{"formula": "AgW4", "sg": "I4/m, No. 87", "case": "Ag-site Mg, 1/5 substitution", "xc": "HISS", "DOS within ~0.4 eV of EF [states/eV per atom]": 0.530}
{"formula": "AgBaPdSr", "sg": "F-43m, No. 216", "xc": "LDA", "DOS within ~0.4 eV of EF [states/eV per atom]": 0.531}
{"formula": "GeLa5Se4", "sg": "I4/m, No. 87", "case": "neutral Ge antisite on the Se site, 30 atoms per supercell", "xc": "r2SCAN", "DOS within ~0.4 eV of EF [states/eV per atom]": 0.417}
{"formula": "C2Ge7Si5", "sg": "R3m, No. 160", "xc": "LDA", "DOS within ~0.4 eV of EF [states/eV per atom]": 0.086}
{"formula": "HfPd4Sc3", "sg": "R-3m, No. 166", "xc": "HSE06", "DOS within ~0.4 eV of EF [states/eV per atom]": 0.520}
{"formula": "Y4PtSe2S", "sg": "P2/m", "case": "La substituting for Y (next to 2 Pt, 1 S and 3 Se), 1 in 16", "xc": "HSE06", "DOS within ~0.4 eV of EF [states/eV per atom]": 0.429}
{"formula": "NTi6", "sg": "P-31m, No. 162", "xc": "r2SCAN", "DOS within ~0.4 eV of EF [states/eV per atom]": 0.823}
{"formula": "Hf2Si4Ti3", "sg": "P2_1/c, No. 14", "xc": "LDA", "DOS within ~0.4 eV of EF [states/eV per atom]": 0.612}
{"formula": "NiPt2Y3", "sg": "P2_1/m, No. 11", "xc": "r2SCAN", "DOS within ~0.4 eV of EF [states/eV per atom]": 0.619}
{"formula": "NiCu3Al2", "sg": "P3m1", "case": "Pt substituting for Ni (next to 6 Cu and 6 Ni), 25% Pt", "xc": "HSE06", "DOS within ~0.4 eV of EF [states/eV per atom]": 0.267, "spin polarization near EF [%]": -4.31, "cell spin magnetic moment [Bohr magnetons]": 1.093}
{"formula": "C6Ti3V2Zr", "sg": "C2/m, No. 12", "xc": "HSE06", "DOS within ~0.4 eV of EF [states/eV per atom]": 0.259}
{"formula": "InPt9Zn2", "sg": "P4/mmm, No. 123", "xc": "PBEsol", "DOS within ~0.4 eV of EF [states/eV per atom]": 0.750}
{"formula": "Al2BFe6", "sg": "P-62m, No. 189", "case": "neutral Fe-site vacancy (14-fold site), 27 atoms per supercell", "xc": "HSE06", "DOS within ~0.4 eV of EF [states/eV per atom]": 0.259, "spin polarization near EF [%]": -42.73, "cell spin magnetic moment [Bohr magnetons]": 44.31, "largest atomic spin magnetic moment [Bohr magnetons]": 2.937}
{"formula": "C3N5Ta3W5", "sg": "Pm, No. 6", "case": "neutral N-site vacancy (site 4 of 5), 32 atoms per supercell", "xc": "TM", "DOS within ~0.4 eV of EF [states/eV per atom]": 0.403}
{"formula": "Al4Ca2Ga3Mg", "sg": "P-4m2, No. 115", "case": "neutral Al antisite on the Ca site, 30 atoms per supercell", "xc": "HSE12", "DOS within ~0.4 eV of EF [states/eV per atom]": 0.225}
{"formula": "Hf4S4SeTe3", "sg": "P3m1", "case": "P substituting for S (site 2 of 4), 1 in 12", "xc": "mBEEF", "DOS within ~0.4 eV of EF [states/eV per atom]": 0.231}
{"formula": "N4NbTiZr2", "sg": "P-6m2, No. 187", "case": "neutral N-site vacancy (7-fold site), 72 atoms per supercell", "xc": "HSE06", "DOS within ~0.4 eV of EF [states/eV per atom]": 0.278}
{"formula": "rock salt CTi", "xc": "SOGGA11", "DOS within ~0.4 eV of EF [states/eV per atom]": 0.153}
{"formula": "beta-P2W", "case": "W-site Bi, 1/12 substitution", "xc": "r²SCAN-L", "DOS within ~0.4 eV of EF [states/eV per atom]": 0.248}
{"formula": "Bi2AsSe", "sg": "R-3m", "xc": "r2SCAN", "DOS within ~0.4 eV of EF [states/eV per atom]": 0.517}
{"formula": "Ge3La2Rh4Zn", "sg": "P-4m2, No. 115", "case": "neutral Rh antisite on the Ge site (4-fold site), 30 atoms per supercell", "xc": "PBEsol", "DOS within ~0.4 eV of EF [states/eV per atom]": 0.573}
{"formula": "BaSr2Ca4", "sg": "P3m1", "case": "neutral Sr-on-Ba antisite, 28-atom cell", "xc": "HISS", "DOS within ~0.4 eV of EF [states/eV per atom]": 0.993}
{"formula": "Co2FeAl", "sg": "Fm-3m", "lab value": "CoFe0.5Al0.5 (Pm-3m): ordered moment = 2.68 μB (film, 10 nm, for Fe, 300 K, XMCD sum rules)", "xc": "MGGAC", "DOS within ~0.4 eV of EF [states/eV per atom]": 0.335, "spin polarization near EF [%]": 6.87, "largest atomic spin magnetic moment [Bohr magnetons]": 2.954}
{"formula": "NTi3Zn", "sg": "P6_3/mmc, No. 194", "case": "neutral Ti-site vacancy, 30 atoms per supercell", "xc": "PBEsol", "DOS within ~0.4 eV of EF [states/eV per atom]": 0.632}